First-principles data

According to LDA, a (11-20)-oriented surface of ordered Mg0.25Cd0.25Zn0.5O [P3m1] (8.2 Å thick) has an ionization potential of 6.10 eV.
At the r²SCAN level, a (10-10)-oriented surface of cadmoselite (cadmium selenide) (3.8 Å thick) shows a mean distance to the nearest neighbour of 2.578 Å, a distance between the film's outermost nuclei of 1.859 Å and a shortest distance between two atoms of 2.578 Å.
At the PBEsol level, Y4Sc4Si4O19F [P1] shows a calculated widest gap near the Fermi level of 4.524 eV and a calculated gap between filled and empty levels of 0.020 eV.
At the RPBE level, the (001) surface of rock-salt InP [Fm-3m] (8.2 Å film) shows a work function of 4.73 eV. In experiments on InP (F-43m), the work function is 4.8 eV.
According to PBE, Cu2AlN2I [I-4m2] has a volume of 13.8 Å³ per atom.
According to r²SCAN, a 2D sheet of SnPtSe2S2 has an ionization potential of 6.28 eV.
At the TPSS level, a (11-20)-oriented surface of HgGeNAs [P3m1] (3.9 Å thick) shows an electron affinity of 3.52 eV.
At the LDA level, a substitutional antimony impurity at the zinc site in ordered Mg0.5Cd0.25Zn0.25S [I-42m] (biaxial ε∥ = +1.2% on (001), doping level 1/4) (remark: doubtful: it includes the strain energy of another functional's geometry) shows a substitution energy of 3.40 eV.
According to PBE, Sn2Si3CGe4 [Imm2] has a lattice constant a of 3.903 Å, a lattice constant b of 3.977 Å, a lattice constant c of 28.34 Å, a density of 4.711 g/cm³, a mean distance to the nearest neighbour of 2.366 Å and a shortest distance between two atoms of 2.134 Å.
At the PET-OMat-S (machine-learned potential) level, a (110)-oriented surface of Li2PdAl [F-43m] (4.3 Å thick) shows a surface energy of 0.79 J/m².
At the PET-OMat-S (machine-learned potential) level, Pd2Pt4Ge3 [Amm2] shows a formation energy of -0.44 eV per atom.
At the r²SCAN level, a neutral scandium-on-lanthanum antisite in LaScSb [I4/mmm] (30-atom supercell, elemental reference states) (remark: doubtful: it includes the strain energy of another functional's geometry) shows a formation energy of 0.67 eV.
At the PBE level, a (110)-oriented surface of CoPdNi [I4mm] (3.7 Å thick) shows a calculated band gap of 0.00 eV.
According to PBE, a (100)-oriented surface of PdSeS [Pca2_1] (5.8 Å thick) has a calculated band gap of 0.69 eV. As measured, bulk PdSeS (alloy, Pbca) has a band gap of 0.65 eV.
According to r²SCAN, Mn substituting for Fe in BaFe2Al9 [P6/mmm] (1 in 4) has a lattice constant a of 7.998 Å, a lattice constant c of 3.946 Å, a mean distance from the doped site to its 9 nearest neighbours of 2.507 Å and a change in volume per atom of 1.681 %.
At the PBE level, ordered CdSe0.5S0.25Te0.25 [Pmm2] shows a volume of 30.3 Å³ per atom.
According to PBEsol, a substitutional aluminum impurity at the silicon site (3-fold site) in Si2CGe [Pmn2_1] (with 25% aluminum) (remark: doubtful) has a density of states within about 0.4 eV of the Fermi level of 0.086 states/eV per atom.
According to LDA, a 2D sheet of Bi2SbAsSeTe5 [Pm] (1-layer) has an electron affinity of 4.77 eV.
At the PBE level, a (001) film of HfSi (about 8 Å thick, with Pt for the outermost Hf) shows a density of states within about 0.2 eV of the Fermi level of 0.712 states/eV per atom.
At the PBEsol level, B20 AlPt [P213] (remark: doubtful) shows a density of states within about 0.2 eV of the Fermi level of 0.166 states/eV per atom.
At the PBEsol level, a neutral titanium vacancy in a sheet of TiSTe (supercell of 36 atoms at an in-plane biaxial strain of +3%) (remark: doubtful) shows an ionization potential of 5.53 eV.
At the SevenNet-l3i5 (machine-learned potential) level, Ge2BiSbTe5 [Cm] shows a lowest optical phonon at the zone centre (negative if imaginary) of -68.43 cm⁻¹.
According to PBE+D3(BJ), selenium disulfide (SeS2) [C2] has a shear modulus (Hill average) of 11.53 GPa, a Young's modulus (Hill average) of 28.64 GPa and a Poisson's ratio (Hill average) of 0.241.
At the PET-OMat-S+D3(BJ) (machine-learned potential) level, InGaAlSb2As [Pm] shows a shear modulus (Hill average) of 26.19 GPa, a Young's modulus (Hill average) of 67.24 GPa, a highest zone-centre vibration of the computed cell of 331.4 cm⁻¹, an energy of mixing from InGaAlAs3 and InGaAlSb3 in the Pm structure of 26.54 meV/atom, a Poisson's ratio (Hill average) of 0.284 and a Vickers hardness (empirical estimate) of 3.955 GPa.
At the HSE06@PBE level, a (100)-oriented surface of yttrium niobate (YNbO4) [P2_1] (10.2 Å thick) shows a calculated band gap of 4.66 eV. Experimentally, bulk YNbO4 (monoclinic fergusonite, C2/c) has a band gap of 4.55 eV (powder, UV-vis diffuse reflectance).
At the MACE-MPA-0 (machine-learned potential) level, the (100) surface of TiSiGe [Fdd2] (6.1 Å film) shows a surface energy of 1.70 J/m².
At the PBE0@PBE level, a (100)-oriented surface of α-cristobalite germania [P4_12_12] (5.0 Å thick) shows a calculated band gap of 6.23 eV. Experimentally, bulk GeO2 (amorphous) has an optical gap of 5.63 eV.
According to PBEsol, the (110) surface of Mn2CoPd [P4/mmm] (4.1 Å film) has a work function of 4.74 eV.
According to PBE, a neutral manganese-on-nickel antisite in Mn2NiO3 [P-3m1] (48-atom supercell, elemental reference states) has a formation energy of -1.19 eV.
According to r²SCAN, a (010)-oriented surface of ordered Sn0.5Ge0.5Te [Cm] (10.7 Å thick) has a surface energy of 0.30 J/m².
At the r²SCAN level, Zn substituting for Cu (site 2 of 3) in eta2-AlCu [C2/m] (20% Zn) shows a lattice constant a of 12.08 Å, a lattice constant b of 4.080 Å, a lattice constant c of 6.985 Å and a mean distance from the doped site to its 11 nearest neighbours of 2.632 Å.
At the PBEsol level, YScN2 [C2/m] (remark: without LO-TO splitting) shows a highest zone-center phonon frequency of 610 cm⁻¹.